Na3As (P63/mmc): theory against experiment

Volume: calculated: DFT (PBEsol) 24.72 Å³/atom; RPBE 26.77 Å³/atom; DFT-LDA 23.35 Å³/atom; DFT (PBE) 25.4 Å³/atom; SevenNet-l3i5 (machine-learned potential) 25.44 Å³/atom; PBEsol+D4 24.38 Å³/atom; WC 25.11 Å³/atom; optB86b-vdW 24.81 Å³/atom; r2SCAN meta-GGA 24.68 Å³/atom; PET-OMat-S (machine-learned potential) 25.5 Å³/atom; PET-OMAD-S (machine-learned potential) 24.87 Å³/atom; r²SCAN+rVV10 24.39 Å³/atom; HSEsol 24.35 Å³/atom; MACE-MPA-0 (machine-learned potential) 25.36 Å³/atom | measured: 25.17 Å³/atom (diffraction)
Lattice constant c: calculated: DFT (PBE) 9.057 Å; DFT (PBEsol) 8.98 Å | measured: 8.982 Å (Na3As type); 9 Å (AsNa3 type (hP8)); 8.98 Å (Na3As type)
Bulk modulus: calculated: r²SCAN+rVV10 26 GPa; DFT (PBEsol) 23.6 GPa; PET-OMAD-S (machine-learned potential) 22.52 GPa; r2SCAN meta-GGA 24.8 GPa; CHGNet 0.3.0 (machine-learned potential) 17.85 GPa; DFT-LDA 26.72 GPa; DFT (PBE) 22.66 GPa; PET-OMat-S (machine-learned potential) 20.83 GPa | measured: 24.5 GPa (α)